{"formula": "D0a TaNi3", "case": "-1.5% equibiaxial strain in (001)", "xc": "r2SCAN", "average volume per atom [A^3/atom]": 11.8, "measured": "unstrained TaNi3 (Pmmn): volume = 12.22 Å³/atom (diffraction)"}
{"formula": "Cu2ZnCl4", "sg": "I-42m", "xc": "HSE06", "average volume per atom [A^3/atom]": 23.0}
{"formula": "Cr2Mn", "sg": "C2/m", "case": "-3% equibiaxial strain in (010)", "xc": "MEAM (force field)", "average volume per atom [A^3/atom]": 11.8}
{"formula": "NbIr2Co", "sg": "Amm2", "xc": "r2SCAN", "average volume per atom [A^3/atom]": 14.0}
{"formula": "SbAl4PAs4", "sg": "Imm2", "xc": "GFN1-xTB (tight binding)", "average volume per atom [A^3/atom]": 23.0}
{"formula": "TiAg", "sg": "Pm-3m", "xc": "PBEsol", "average volume per atom [A^3/atom]": 16.9, "measured": "TiAg (P4/mmm): volume = 17.17 Å³/atom (diffraction)"}
{"formula": "Ba3In2O6", "sg": "I4/mmm", "xc": "LAK", "average volume per atom [A^3/atom]": 18.0, "measured": "volume = 17.29 Å³/atom (diffraction)"}
{"formula": "Mn2Fe3Al3", "sg": "Pmmm", "xc": "PBEsol", "remark": "doubtful: it relaxed to a cell whose proportions differ from the given one's by over 8%", "average volume per atom [A^3/atom]": 12.2}